compound & symmetry & system & functional & remark & result & measured \\
\hline
MgAgP & F-43m & (110) surface, 10.7 Å film & rSCAN & doubtful: it includes the strain energy of another functional's geometry & specific surface energy 0.77 J m-2 & - \\
tetragonal SnCo$_4$Sc$_5$ & P4/mmm & (110) face, 4.3 Å film & DFT-r2SCAN & doubtful & work function φ 3.50 eV & - \\
monoclinic BeMgGe$_2$P$_4$ & C2 & - & DFT (LDA) & - & volume per atom 19.2 Å³ per atom & - \\
monoclinic CdSbSe$_2$I & C2/m & - & PET-OMAD-S (machine-learned potential) & - & volume per atom 27.9 Å³ per atom & - \\
ThCuPO & P4/nmm & (100) surface, 5.8 Å film & DFT-PBEsol & - & specific surface energy 1.70 J m-2 & - \\
Cr$_2$W & - & (001) surface slab, about 13 Å thick, with Mn for the outermost Cr & PBEsol+DMFT & - & largest long-lived d-shell local moment in the paramagnetic state 0.844 μ_B; maximum equal-time d-shell moment 2.179 μ_B; ratio of the quasiparticle effective mass to the band mass 1.521 & - \\
monoclinic Mn$_{12}$Ti & C2/m & neutral Mn vacancy (V$_{\mathrm{Mn}}$) (12-fold site), 26-atom cell & DFT (LDA) & - & D(E) averaged from about 0.4 eV below to about 0.4 eV above E$_F$ 1.345 states/eV per atom & - \\
rhombohedral V$_3$C$_2$ & R$\bar{3}$c & (0001) face, 9.1 Å film & DFT-r2SCAN & - & D(E) averaged from about 0.2 eV below to about 0.2 eV above E$_F$ 0.770 states/eV per atom & - \\
cubic AlNiRh$_2$ & Fm$\bar{3}$m & (110) face, 10.4 Å film & HISS & - & total magnetic moment per atom 0.51 μB per atom & - \\
rhombohedral WTaTi$_3$C$_5$ & R3m & neutral Ta vacancy (V$_{\mathrm{Ta}}$), 40-atom cell & DFT-r2SCAN & - & D(E) averaged from about 0.4 eV below to about 0.4 eV above E$_F$ 0.252 states/eV per atom & - \\
trigonal Mo$_2$Ti$_2$S$_5$Te$_3$ & P3m1 & neutral Te vacancy (V$_{\mathrm{Te}}$) (site 3 of 3), 36-atom cell, from the pure elements & DFT-HSE06 & doubtful: it includes the strain energy of another functional's geometry & formation energy 2.50 eV & - \\
cubic Cs$_2$PoAt$_6$ & Fm$\bar{3}$m & Al at the Po position (Al$_{\mathrm{Po}}$), 1 in 4 & SCAN+rVV10 & doubtful: it includes the strain energy of another functional's geometry & substitution energy -0.50 eV & - \\
ferroelectric RbH2PO4 & Fdd2 & S substituting for O (next to 1 H and 1 P), 1 in 16 & DFT-HSE06 & - & substitution energy 3.09 eV & - \\
monoclinic ZnCu$_2$SiSTe$_3$ & Cm & Se at the Te position (Se$_{\mathrm{Te}}$) (site 1 of 2), 1 in 12 & DFT-PBEsol & - & substitution energy -0.33 eV & - \\
orthorhombic Ni$_6$Nb$_5$Ti & Immm & - & DFT-PBEsol & - & D(E) averaged from about 0.4 eV below to about 0.4 eV above E$_F$ 0.996 states/eV per atom & - \\
Hf2PdGe2 & P4/mbm & (100) surface, 9.8 Å film & DFT (LDA) & doubtful: it includes the strain energy of another functional's geometry & specific surface energy 2.14 J m-2 & - \\
tetragonal CrTa$_2$ & I4/mmm & - & HISS & - & D(E) averaged from about 0.4 eV below to about 0.4 eV above E$_F$ 0.700 states/eV per atom & - \\
cubic ZrAu$_3$NaTe$_4$ & P$\bar{4}$3m & neutral Au antisite on the Na site (Au$_{\mathrm{Na}}$), 36-atom cell, from the pure elements & DFT-r2SCAN & - & formation energy 2.27 eV & - \\
monoclinic In$_4$Ni$_3$ & C2/m & - & DFT-PBEsol & - & formation energy from the elements -0.13 eV/atom & - \\
SrScPd2Al & I-4m2 & Pb substituting for Al, 1 in 5 & r2SCAN+SOC & - & D(E) averaged from about 0.4 eV below to about 0.4 eV above E$_F$ 0.674 states/eV per atom & - \\
rhombohedral CoMgO$_3$ & R$\bar{3}$ & (10$\bar{1}$1) face, 8.1 Å film & WC & - & work function φ 4.49 eV & - \\
monoclinic Sn$_2$Ge$_2$STe$_3$ & Pm & neutral Ge antisite on the Sn site (Ge$_{\mathrm{Sn}}$) (2-fold site), 32-atom cell, from the pure elements & r2SCAN+rVV10 & - & formation energy 0.67 eV & - \\
tetragonal AgCu$_3$Pt$_6$W$_2$ & I4mm & - & DFT-r2SCAN & - & R(589 nm) 58.58 %; real refractive index (589 nm) 2.923; 589 nm extinction coefficient 3.583; real refractive index (193 nm) 1.455; 193 nm extinction coefficient 1.974 & - \\
rhombohedral GaY$_8$Te$_4$S$_3$ & R$\bar{3}$m & Se at the Te position (Se$_{\mathrm{Te}}$) (site 1 of 2), 1 in 8 & DFT-r2SCAN & - & D(E) averaged from about 0.4 eV below to about 0.4 eV above E$_F$ 0.359 states/eV per atom & - \\
Pd3Bi3Sb & R-3 & - & SCAN+rVV10 & - & D(E) averaged from about 0.4 eV below to about 0.4 eV above E$_F$ 0.462 states/eV per atom & - \\
monoclinic KV$_3$O$_8$ (potassium trivanadate) & P2$_1$/m & - & DFT-HSE06 & - & calculated widest band gap in the vicinity of the Fermi level 3.494 eV; calculated electronic gap between occupied and empty levels 3.494 eV & band gap 1.91 eV (powder, diffuse reflectance) \\
ZnRe2O8 & P-3m1 & sheet, 2 layers & SevenNet-l3i5+D3(BJ) (machine-learned potential) & - & energy of cleavage 0.41 J m-2 & - \\
monoclinic AlGaBAs$_3$ & Pm & Si at the As position (Si$_{\mathrm{As}}$) (site 6 of 6), 1 in 24 & DFT-PBEsol & - & substitution energy 0.71 eV & - \\
MnAl & Pm-3m & - & rev-vdW-DF2 & - & D(E) averaged from about 0.4 eV below to about 0.4 eV above E$_F$ 1.173 states/eV per atom; spin polarization near the Fermi level -57.08 %; max. atomic spin moment m$_s$ 1.982 μ_B & MnAl (τ, P4/mmm): ordered moment 1.94 μB (for Mn) \\
trigonal Al$_3$InN$_2$As$_2$ & P3m1 & (11$\bar{2}$0) face, 9.1 Å film & DFT-PBEsol & - & mean NN distance 2.099 Å; slab thickness between the outermost nuclei 8.605 Å; minimum distance between any two atoms 1.801 Å & - \\
tetragonal NiPdFe & I4mm & neutral Fe vacancy (V$_{\mathrm{Fe}}$), 27-atom cell & DFT-r2SCAN & - & average outward displacement of the defect's nearest neighbors -0.043 Å; maximum host-atom displacement 0.115 Å & - \\
triclinic GaZn$_3$Sr$_3$ & P$\bar{1}$ & (110) face, 8.4 Å film & DFT-HSE06 & - & work function φ 2.44 eV & - \\